PBE gives orthorhombic Ca3PSb (No. 25) (remark: without LO-TO splitting) an ω_max(Γ) of 264 cm⁻¹. PBEsol gives MoSi2-type Au2Al (I4/mmm) (-3% uniaxial strain along [001], other dimensions held) (remark: without LO-TO splitting) an ω_max(Γ) of 217 cm⁻¹. MACE-MPA-0 (machine-learned potential) gives trigonal MnCo2Fe3 (No. 164) a compression modulus of 167 GPa. PBEsol predicts that a nanosheet of PtSSe (in-plane strain: -0.8%, biaxial) has a lowest Γ-point phonon frequency excluding acoustic modes (imaginary reported as negative) of 208.9 cm⁻¹. SevenNet-l3i5 (machine-learned potential) predicts that tetragonal AlTiAs2 (No. 115) has a V/N of 24.3 Å³/atom. PW91 gives a nanosheet of germanium selenide (GeSe) a mh* (harmonic average over directions) of 0.216 m₀. vdW-DF-cx predicts that orthorhombic Ti2WNbO8 (No. 71) (uniaxially strained by +4.5% along [100]) has a V/N of 11.1 Å³/atom. LDA predicts that a nanosheet of bismuth telluride (Bi2Te3) has an ionization potential of 5.56 eV. PBEsol+D3(BJ) predicts that triclinic Ga4Al2P3As3 (No. 1) (uniaxially strained by -1% along [010]) has a theoretical Eg^dir of 1.350 eV. LDA predicts that orthorhombic MnPdPtCo (No. 47) (remark: not the ground state; doubtful: it includes the strain energy of another functional's geometry) has a heat of formation of 0.04 eV atom⁻¹. r²SCAN predicts that TiSnTe (P3m1) (remark: doubtful: it includes the strain energy of another functional's geometry) has a heat of formation of -0.26 eV atom⁻¹. PBE predicts that monoclinic Sn2AuAg5 (No. 6) (in the unit cell of Ag5CuSn2) has a density of electronic states g(E) within roughly 0.2 eV on either side of the Fermi level of 0.257 states/eV per atom. PBE+U gives trigonal Eu3STe2 (No. 164) a maximum local spin moment of 6.734 Bohr magnetons. PBE+U gives orthorhombic CrHgRbF6 (No. 74) a V/N of 16.9 Å³/atom. PBE gives trigonal Ga2PAs (No. 156) a theoretical E_gap of 1.17 eV. Measurements on Ga2PAs (alloy, F-43m) find a band gap of 2.0 eV (300 K). rSCAN predicts that cubic ScK3Cl6 (No. 225) has a theoretical E_gap of 4.51 eV. PBE predicts that GeSiO4 (Cmmm) (+1.5% biaxial strain in the (001) plane, other dimensions held) has an average distance from each atom to its closest neighbor of 1.845 angstrom, a shortest bond length from O to its first coordination sphere of 1.819 angstrom and a distance from oxygen to the furthest atom in its first coordination sphere of 1.994 angstrom. LDA predicts that orthorhombic MoIrO5 (No. 38) (+2.4% equibiaxial strain in (001)) has a V/N of 13.1 Å³/atom. PBE+D3(BJ) gives trigonal Al4TeSeS2 (No. 156) an elastic constant C13 of 9.58 GPa, an elastic constant C33 of 35.38 GPa, an elastic constant C44 of 9.48 GPa and an isotropic Poisson ratio (VRH) of 0.241. revTPSS predicts that cubic perovskite barium ruthenate has a magnetic moment of 0.39 Bohr magnetons per atom. When BaRuO3 (Pm-3m) is measured, the saturation moment per atom is 0.16 μB (3C cubic perovskite). PBE gives rhombohedral KSbV2O8 (No. 148) a theoretical Eg^dir of 2.666 eV. PBEsol gives perovskite cesium cadmium fluoride (+2% biaxial strain in (001), no Poisson relaxation) a lowest Γ-point phonon frequency excluding acoustic modes (imaginary reported as negative) of 69.52 cm⁻¹. PET-OMat-S (machine-learned potential) predicts that trigonal NaAgClBr (No. 156) has a Hill-averaged shear modulus GH of 3.22 GPa, a modulus of elasticity (Hill average) of 9.16 GPa, an elastic constant C11 of 26.08 GPa, an elastic constant C12 of 19.60 GPa, an elastic constant C13 of 16.94 GPa and an elastic constant C33 of 23.74 GPa. PBEsol predicts that monoclinic ZnCa2Ge3H2 (No. 6) (+0.8% equibiaxial strain in (100)) has a theoretical E_gap of 0.00 eV.